Within r2SCAN+U, NaCoF3 [R3c] is found to have a cell volume per atom of 12.1 A^3/atom. Experimentally, NaCoF3 (Pnma) has a volume of 11.83 Å³/atom (293 K, diffraction).